First-principles data

GaZn2O2N (Cmc2_1, no. 36) / r2SCANh / formation energy -1.32 eV atom⁻¹
InCa2N (Cmcm, no. 63) / r²SCAN / formation energy -0.84 eV atom⁻¹
YAu2 (Imma) / r²SCAN / formation energy -0.83 eV atom⁻¹ [experiment: YAu2 (I4/mmm): formation enthalpy = -253.8 kJ/mol (high-temperature direct synthesis calorimetry)]
Bi2Pb5Te8 (P-3m1, no. 164) / r2SCANh / formation energy -0.43 eV atom⁻¹
Cd2CuF5 (Cmcm, no. 63) / r2SCAN0 / formation energy -2.10 eV atom⁻¹
skutterudite Pt4LaGe12 / r²SCAN / formation energy -0.42 eV atom⁻¹
LiNbO3-type ZnSnO3 (R3c) / GGA-PBEsol / formation energy -1.60 eV atom⁻¹
Fe3Si (P4/mmm) / r²SCAN / formation energy -0.14 eV atom⁻¹ [experiment: Fe3Si (Fm-3m): formation enthalpy = -93.8 kJ/mol (298 K)]